| Formula | Space group | Functional | Atomic volume [A^3/atom] | expt. |
|---|---|---|---|---|
| monoclinic Ba2NdRuO6 | C2/m | DFT (r2SCAN) | 15.4 | - |
| triclinic Gd3NbO7 | P-1 | DFT (r2SCAN) | 13.7 | - |
| monoclinic UO2(SeO3) | P21/m | r2SCAN+rVV10 | 14.8 | volume = 15.22 Å³/atom (diffraction) |
| B2 HfRu | - | DFT (r2SCAN) | 16.9 | volume = 16.77 Å³/atom (diffraction) |